Computed values

According to DFT (PBE), MoP2(100) surface in C2/m, monoclinic (7.4 Å slab) has a surface energy of 1.5 J/m2. At the SevenNet-l3i5 (machine-learned potential) level, neutral antisite Hf on the Mo sublattice in HfMoN2 in P-6m2, hexagonal (36-atom cell, μ_i = μ_i(pure element)) shows a formation energy of -3.0 eV. At the DFT (PBEsol) level, wurtzite InP(11-20) surface (8.3 Å slab) shows a theoretical smallest direct gap of 1.530 eV. Measurements on InP (P63mc) find a band gap of 1.42 eV (nanostructure, 300 K, photoluminescence). According to r2SCAN meta-GGA, a neutral N vacancy in rock-salt ScN in Fm-3m (32-atom cell, Sc-rich) has a formation energy of -0.4 eV. According to HSEsol, GaO8Sc3Zn2 in R-3m, rhombohedral has a theoretical band gap of 4.5 eV. According to DFT (PBE), the neutral O vacancy in alpha-O2Te in P4_12_12, tetragonal (24-atom supercell) has a theoretical widest gap near the Fermi level of 1.574 eV and a theoretical gap between filled and empty levels of 1.574 eV. Experimentally, O2Te (P41212) has an optical gap of 3.69 eV (from a Tauc plot for an indirect gap, at room temperature, by diffuse reflectance, on a powder). According to r2SCAN+rVV10+SOC, Ga incorporated on the Si sublattice (site 1 of 2) in C2HfSi in P3m1, trigonal (substitution level 1/8) (remark: doubtful: it includes the strain energy of another functional's geometry) has a substitution energy of 1.9 eV. According to HSE06@PBE, a freestanding sheet of Br4Nb2S3Se in Cm, monoclinic (1 ML) has a theoretical smallest direct gap of 2.305 eV. According to optB88-vdW, Fe incorporated on the Ga sublattice (site 1 of 4) in AlGa4InP6 in P3m1, trigonal (substitution level 1/12) (remark: doubtful: the moment doesn't fit the electron count, so bands are partly filled on this k-mesh) has a net spin moment of the cell of 4.058 μB and a largest spin moment on one atom of 3.230 μB. According to DFT (PBEsol), the neutral O vacancy (site 2 of 4) in CdO6Zn5 in R3, rhombohedral (24-atom supercell) has a mean outward shift of the defect site's first shell of neighbours of -0.189 Å and a largest shift of a host atom of 0.453 Å. At the DFT (PBE) level, neutral antisite Bi on the Se sublattice in Bi2O2Se in I4/mmm, tetragonal (25-atom supercell) (remark: doubtful) shows a net spin moment of the cell of 1 μB and a largest spin moment on one atom of 0.281 μB. According to DFT-LDA, a freestanding sheet of ClFe2P in P4mm, tetragonal (N = 4 layers) (remark: doubtful) has a work function of 3.9 eV. At the SevenNet-0 (machine-learned potential) level, Nb3HfO8 in Immm shows a formation energy of -2.7 eV/atom. According to r2SCAN meta-GGA, ordered AcOBr0.5Cl0.5 in P4mm, tetragonal has a highest zone-centre vibration of the computed cell of 492.3 cm⁻¹ and an energy of mixing from AcOCl and AcOBr in the P4/nmm structure of 4.99 meV/atom. According to CHGNet 0.3.0 (machine-learned potential), Fe2O3 in R-3c, rhombohedral has a volume of 11 Å³/atom. Experimentally, Fe2O3 (R-3c) has a volume of 10.06 Å³/atom (diffraction). At the r2SCAN meta-GGA level, cubic F2Sr(111) surface (9.9 Å slab) shows a theoretical band gap of 7.2 eV.